Computed values

In the lab, unstrained NdGaO3 (Pnma) shows an ordered moment of 1.1 μB (for Nd, powder neutron diffraction). Calculations on perovskite NGO (+3% biaxial strain in the (001) plane) with LAK yield a largest local spin magnetic moment μ_spin of 2.729 Bohr magnetons. Calculations on Co1 Cu3 Mn2 O6 [C2/m] with PBE+U yield a largest local spin magnetic moment μ_spin of 3.980 Bohr magnetons. Calculations on Hf1 O4 V1 [C2/m] (+2.4% biaxial strain in the (001) plane) with MS2 yield a largest local spin magnetic moment μ_spin of 1.005 Bohr magnetons. Calculations on Ni2 O8 Ti3 [C2/m] with PBEsol yield a largest local spin magnetic moment μ_spin of 1.488 Bohr magnetons.